First-principles data

Ir₄Mg₃Nb (I4₁/amd, #141)
functional: PET-OMat-S (machine-learned potential)
formation energy: -0.48 eV/atom

Al₂Pt₃Rh₃ (Pmmm, #47)
functional: optB88-vdW
remark: doubtful: it includes the strain energy of another functional's geometry
formation energy: -0.58 eV/atom

AsGa₂In₂Sb₃ (Pm, #6)
functional: PET-MAD-S 1.6 (machine-learned potential)
remark: without LO-TO splitting
highest zone-center phonon: 222 cm-1

LaO₆Sn₂Ta (Fm-3m, #225)
functional: HSE
remark: doubtful: it includes the strain energy of another functional's geometry
formation energy: -2.07 eV/atom

GeSSe (I2₁2₁2₁, #24)
functional: PET-OMAD-S (machine-learned potential)
remark: without LO-TO splitting
highest zone-center phonon: 373 cm-1

O₆PbSr₂Zr (P2₁/c, #14)
functional: DD-PBE0
calculated smallest direct gap: 4.266 eV

Al₂INaS₃ (Cm, #8)
functional: TASK
electron effective mass: 0.57 m_e

Au₆NbZn (P4/mmm, #123)
functional: DFT-LDA
formation energy: -0.03 eV/atom

Cu₇Ti (Fm-3m, #225)
functional: GGA-PBEsol
magnetic moment: 0.08 μB/atom

Al₄Ga₂P₃Sb₃ (P-4m2, #115)
functional: HSE12s
calculated smallest direct gap: 1.092 eV
hole mass (harmonic mean over directions): 0.222 m_e

C₁₄H₂₄N₂NiO₁₅P₄ (C2/c, #15), +1% equibiaxial strain in (001)
functional: r2SCAN+rVV10
lattice constant a: 18.80 Å
lattice constant b: 17.56 Å
lattice constant c: 7.140 Å
density: 1.927 g/cm³
mean distance to the nearest neighbour: 1.171 Å
shortest distance from N to its first shell of neighbours: 1.332 Å

Ca2HfTiO6 (I4/m), +1.6% uniaxial strain along [100]
functional: GGA-PBEsol
volume: 12.0 Å³/atom

In₂Pu (P6/mmm, #191)
functional: HISS
remark: not the ground state
density of states within about 0.2 eV of the Fermi level: 0.434 states/eV per atom
spin polarisation near the Fermi level: 0.19 %
largest spin moment on one atom: 5.118 μB

Co₄Fe₃ (I4/mmm, #139)
functional: GGA-PBEsol
magnetic moment: 2.12 μB/atom

GeNi₂Si (Pmc2₁, #26)
functional: WC
remark: doubtful: it includes the strain energy of another functional's geometry
formation energy: -0.44 eV/atom

AsO₄Sc (P2₁/c, #14)
functional: rSCAN
volume: 10.4 Å³/atom

AgF₃Li₂ (P-3m1, #164)
functional: PBEsol0
volume: 9.7 Å³/atom

AsU (Fm-3m, #225)
functional: r²SCAN
volume: 26.1 Å³/atom
experiment: volume = 23.96 Å³/atom (diffraction)

As₂Nb (C2/m, #12), C2 starting geometry
functional: B3PW91
remark: doubtful
calculated smallest direct gap: 0.685 eV

CoV₅ (Cmmm, #65)
functional: MEAM (force field)
lowest optical phonon at the zone centre (negative if imaginary): 118.0 cm⁻¹

Ti2HfVN4 (R3m)
functional: GFN1-xTB (tight binding)
remark: doubtful: it relaxed to a cell whose proportions differ from the given one's by over 8%
volume: 8.9 Å³/atom

Cu5Ag4 (I4/m)
functional: GGA-PBEsol
formation energy: 0.13 eV/atom

AgIn₄Ni (P4/mmm, #123)
functional: WC
calculated band gap: 0.00 eV

CdCl₆K₄ (R-3c, #167), +3% equibiaxial strain in (0001)
functional: revM06
calculated smallest direct gap: 7.006 eV